crystal, space group, system, functional, calculated smallest direct gap [eV], lab value
perovskite SrTaNO2, No. 140, "biaxial ε_∥ = +4.5%, (100) plane", PBE+SOC, 0.908, "unstrained SrTaNO2 (tetragonal perovskite, I4/mcm): band gap = 2.1 eV (powder, diffuse reflectance)"